Computed values

Crystal & Symmetry & System & Theory & Remark & Result & measured \\
\hline
CoNiCu2 & Imm2 & - & SevenNet-0 (machine-learned potential) & - & isotropic shear modulus μ (Hill approximation) 54.74 GPa; Young's modulus (Voigt–Reuss–Hill average) 146.9 GPa; νH 0.342; longitudinal wave velocity of the polycrystalline aggregate 5.033 km s⁻¹; polycrystalline shear wave velocity 2.468 km s⁻¹; elastic Debye temperature θD 367.7 K & - \\
Pb2ZrTiO6 (lead zirconate titanate 50/50) & P4/mmm & - & PBE & doubtful & hole conductivity effective mass (directional harmonic mean) 0.464 m_e & - \\
WMoS2Se2 & Cm & ε_biax = +0.5% in the (100) plane & PBE0@PBE & - & calculated minimum vertical band gap 2.285 eV & WMoS2Se2 (alloy, P63/mmc): optical gap 1.74 eV (nanostructure, UV-Vis absorbance) \\
Ti6CN5 & P-3m1 & - & PET-MAD-S 1.6 (machine-learned potential) & - & V/N 9.7 Å3/atom & - \\
Ba2ScTaO6 & Amm2 & - & MACE-MPA-0 (machine-learned potential) & without LO-TO splitting & highest optical phonon frequency at Γ 735 cm-1 & - \\
NbSnS2 & P63/mmc & - & rSCAN & doubtful & electronic density of states near the Fermi level (within about 0.2 eV) 0.342 states/eV per atom & - \\
Sn2S3Te & R-3m & -1% [11-20] uniaxial strain & PET-OMAD-S (machine-learned potential) & - & E(ε) − E(0) 0.438 meV atom⁻¹; stress along the uniaxial loading direction (positive for tension) -0.548 GPa & - \\
KLiTaNbO6 & R3 & - & PBE & - & calculated Eg 2.61 eV & - \\
Cu2PbSnTe4 & I-4 & ε_biax = +0.8% in the (100) plane & PBEsol & - & V/N 31.9 Å3/atom & - \\
ZnTe (zinc telluride) & - & ε_biax = +2.4% in the (001) plane & WC & - & hole conductivity effective mass (directional harmonic mean) 0.143 m_e & unstrained ZnTe (zincblende, F-43m): hole mass 0.6 m_e \\
RuCo & P3m1 & - & MACE-MPA-0 (machine-learned potential) & - & ΔEf 0.13 eV/atom & - \\
KLaZr2O6 & Amm2 & - & PBE & - & calculated minimum vertical band gap 3.551 eV & - \\
ZrPdSe4 & P2/m & ε = +2.4% along [001], all other strain components zero & rev-vdW-DF2 & - & calculated Eg 0.00 eV & - \\
Ni2In-type dirubidium sulfide & - & - & PBEsol & - & lowest optical-branch frequency at the BZ center (negative for an imaginary mode) 25.45 cm-1; mean high-frequency relative permittivity 3.932; direction-averaged n(0) 1.983; double refraction (ne − no) -0.050 & - \\
TiSi (titanium monosilicide) & Cmmm & ε_biax = -1.5% in the (001) plane & PBEsol & - & longest Ti–neighbour distance in the first coordination sphere 2.789 Å; perpendicular strain ε⊥ along the (001) normal 1.178 % & - \\
In4SiO8 & C2/m & at 4.5 GPa & r2SCAN & - & lattice constant a 12.76 Å; b lattice parameter 3.139 Å; lattice parameter c 9.972 Å; density ρ 6.390 g/cc; mean distance to the closest neighbouring atom 1.953 Å; shortest bond length from Si to its first coordination sphere 1.696 Å & - \\
NbWSe4 & P-6m2 & lattice fixed to that of NbWS4 & rev-vdW-DF2 & - & electronic density of states near the Fermi level (within about 0.2 eV) 0.477 states/eV per atom & - \\
Co9Mn5 & P3m1 & - & PET-OMat-S (machine-learned potential) & - & V/N 10.5 Å3/atom & - \\
LiPb2ReO6 & Fm-3m & - & PBEsol & - & compression modulus 108 GPa & - \\
Mn4Se3Te & - & two-dimensional (2D) nanosheet, uniaxial strain of -0.75% parallel to the shortest primitive vector & PBEsol & - & lateral strain ε_lat (in-plane) 0.653 % & - \\
hcp La & P63/mmc & - & PET-OMat-S (machine-learned potential) & - & lowest optical-branch frequency at the BZ center (negative for an imaginary mode) 14.03 cm-1 & - \\
TiReSe4 & P-6m2 & - & PBE & - & magnetic moment 0.08 μB/atom & - \\
B1 iron monoxide & - & initial structure: rock salt & CHGNet 0.3.0 (machine-learned potential) & - & V/N 10.6 Å3/atom & volume 10.12 Å³/atom (298 K, diffraction) \\
HgTeWO6 & P-421m & - & PBE0@PBE & - & calculated Eg 4.64 eV & - \\